Computed values

Fe1 Ni3 Pt1 Y1 (P-6m2, hexagonal) by PBEsol → electronic DOS in a window of about ±0.4 eV centered on the Fermi energy 1.098 states/eV per atom, electron spin polarization in an energy window around EF -44.26 %, largest atomic spin magnetic moment 2.627 μB
Co1 Ni1 S1 Se1 (P3m1, trigonal), SL with (m, n) = (1, 1) by MACE-MPA-0 (machine-learned potential) → mean atomic volume 14.2 Å³ per atom
Bi1 Sb1 Se3, 2D sheet by PBEsol+D3 (remark: doubtful) → electron affinity χ 5.03 eV
Hf5 Nb2 Ti5 (Pc, monoclinic), SL with (m, n) = (2, 2) by PBE → ρ 9.299 g cm⁻³, average nearest-neighbor distance ⟨dNN⟩ 2.830 Å, cell parameter a 6.695 Å, length of lattice vector b 7.014 Å, c-axis lattice parameter 10.40 Å, lattice angle β of the conventional cell 105.6 deg
Ca1 Cl1 N1 Sr1 (R3m, rhombohedral) by PET-MAD-S 1.6+D3(BJ) (machine-learned potential) → mean atomic volume 20.7 Å³ per atom
Al1 B1 N2 (P3m1, trigonal) by PBEsol → hole effective mass (harmonic mean over directions) 0.833 m_e
TmFe2Ge2 (I4/mmm) by PBE → computed band gap 0.00 eV; vs experiment: band gap = 0 eV (metallic, no gap)
Fe1 Mn1 Pb4 Se4 Te2 (P3m1, trigonal), SL with (m, n) = (2, 2) by WC → magnetization M 0.75 μB/atom